BLYP run on V2GeC in P63/mmc finished: magnetic moment = 0.00 μB per atom
r2SCANh run on YbCd6 in I23 finished: lattice constant a = 15.620 Å; vs lab value: a = 15.638 Å (diffraction)
r2SCANh run on Fe3Al2Si4 in Cmcm finished: calculated band gap = 0.00 eV
r2SCAN+D3 run on Co4Nb2O9 in P-3c1 (remark: D3 may have made this false; in its own antiferromagnetic order) finished: magnetic moment = 0.00 μB per atom
BLYP run on ZrSiO4 in I41/amd finished: bulk modulus = 194 GPa; vs lab value: bulk modulus = 224.9 GPa (zircon, single crystal, 300 K, single-crystal X-ray diffraction in diamond-anvil cell)
B3LYP run on YbVO4 in I41/amd finished: spin moment of Yb = 0.99 μB
r²SCAN run on bismuthinite (Bi2S3) in Pnma finished: formation energy = -0.43 eV per atom; vs lab value: formation enthalpy = -143.2 kJ/mol
vdW-DF2 run on USi2 in I41/amd finished: formation energy = -0.21 eV per atom; vs lab value: formation enthalpy = -129.7 kJ/mol, or -0.4481 eV/atom (tetragonal, 298 K)
PBE0 run on GaP, r²SCAN-relaxed geometry finished: calculated least direct gap = 3.44 eV; vs lab value: smallest direct gap = 2.77 eV (E0 transition)
revPBE+D3 run on hexagonal CdSe (remark: the highest polar mode's) finished: TO phonon at Γ = 172 cm⁻¹; vs lab value: zone-centre TO phonon = 172 cm⁻¹ (wurtzite, E1 (E perpendicular to c))
RPBE run on Na2SiO3 in Cmc21 finished: volume = 13.9 Å³ per atom; vs lab value: volume = 12.58 Å³/atom (diffraction)
OFR2 run on Tl in P63/mmc finished: lattice constant a = 3.483 Å, lattice constant c = 5.502 Å; vs lab value: a = 3.456, c = 5.526 Å (α, 298 K)
BLYP run on Tl2CeP2S7 in P21/c (remark: it relaxed far from the starting structure) finished: spin moment of Ce = 0.99 μB
LAK run on beta-alumina (NaAl11O17) finished: calculated least direct gap = 5.32 eV; vs lab value: band gap = 6.0 eV (β-alumina)
vdW-DF-cx run on CdTe finished: TO phonon at Γ = 140 cm⁻¹; vs lab value: zone-centre TO phonon = 141 cm⁻¹ (zincblende, approximate, fundamental infrared lattice vibration)
G0W0 from r2SCAN run on BaZnOS in Cmcm, on the r2SCAN structure finished: calculated band gap = 3.98 eV; vs lab value: band gap = 3.9 eV (powder, diffuse reflectance)
rev-vdW-DF2 run on Ru2VGe in Fm-3m finished: lattice constant a = 5.994 Å
GGA-PBE run on Ba2SmInTe5 in Cmc21 finished: formation energy = -1.32 eV per atom
diffusion Monte Carlo run on otavite (CdCO3) in R-3c, r²SCAN-relaxed geometry finished: cohesive energy = 4.87 eV per atom
BEEF-vdW run on YNi2B2C in I4/mmm finished: lattice constant a = 3.556 Å, lattice constant c = 10.427 Å; vs lab value: a = 3.529, c = 10.538 Å (300 K)
r2SCAN+rVV10 run on Ti3O5(OH)2 in C2/m finished: formation energy = -2.71 eV per atom
revPBE run on LuMnO3 in P63cm finished: elastic constant C33 = 307 GPa, elastic constant C44 = 91.1 GPa, elastic constant C66 = 53.3 GPa
HSE06 run on KBO2 in R-3c finished: lattice constant a = 12.744 Å, lattice constant c = 7.395 Å; vs lab value: a = 12.76, c = 7.34 Å (X-ray diffraction)
OFR2 run on L12 PdAu3 in Pm-3m finished: lattice constant a = 4.040 Å
vdW-DF3-opt2 run on LiSrAlF6 in P-31c finished: volume = 12.8 Å³ per atom
rev-vdW-DF2 run on Cu2ZnSiS4 in Pmn21 finished: volume = 18.1 Å³ per atom; vs lab value: volume = 18.26 Å³/atom (296 K, diffraction)
r2SCAN+D4 run on Mn3Al2Si3O12 in Ia-3d finished: bulk modulus = 182 GPa; vs lab value: bulk modulus = 178.8 GPa (spessartite, garnet, single crystal, 298 K, adiabatic, 95 mol% spessartite)
G0W0 from r2SCAN run on Zn2GeO4 in R-3, on the r2SCAN structure finished: calculated band gap = 4.88 eV; vs lab value: band gap = 4.68 eV
DD-RSH-CAM with spin-orbit coupling run on KInSe2 in C2/c, structure from r2SCAN with the rVV10 vdW correction finished: calculated least direct gap = 3.22 eV; vs lab value: KInSe2 (C2/c): optical gap = 2.71 eV (at an unstated temperature, from a Tauc plot of absorption, on a film)
PBE0 run on AgBiP2S6 in P-1, structure from r2SCAN with the rVV10 vdW correction (remark: it relaxed far from the starting structure) finished: calculated band gap = 2.58 eV; vs lab value: band gap = 1.7 eV (powder, 295 K, diffuse reflectance)
HSEsol run on orthorhombic GdAlO3 (remark: of the electrons alone, at long wavelengths) finished: refractive index = 1.99, birefringence = 0.0281
r2SCANh run on Zn3P2S8 in P-4n2, r²SCAN-relaxed geometry finished: calculated least direct gap = 3.38 eV; vs lab value: band gap = 3.12 eV (optical)